formula & space group & case & expt. & theory & mean atomic volume [Å^3/atom] \\
\hline
Ga2Se2Te & I41md, No. 109 & - & volume = 28.26 Å³/atom (diffraction) & MACE-MPA-0 (machine-learned potential) & 30.0 \\
C16F8I2 & P21/c, No. 14 & - & volume = 15.33 Å³/atom (123 K, diffraction) & r2SCAN+D3(BJ)-ATM & 15.1 \\
InSbS2 & R3m, No. 160 & - & - & rVV10 & 26.6 \\
AgBC4As4 & P-43m, No. 215 & - & - & r2SCAN+D4 & 30.2 \\
GaIn3P2As2 & Amm2, No. 38 & - & - & r2SCAN & 25.6 \\
PbPd7P2 & I4/mmm, No. 139 & -1.2% equibiaxial strain in (001) & - & r2SCAN & 15.8 \\
La3AsOS2 & C2/m, No. 12 & - & - & MACE-MPA-0 (machine-learned potential) & 25.5 \\
NiCr5Nb6 & Immm, No. 71 & - & - & HSE06 & 14.5 \\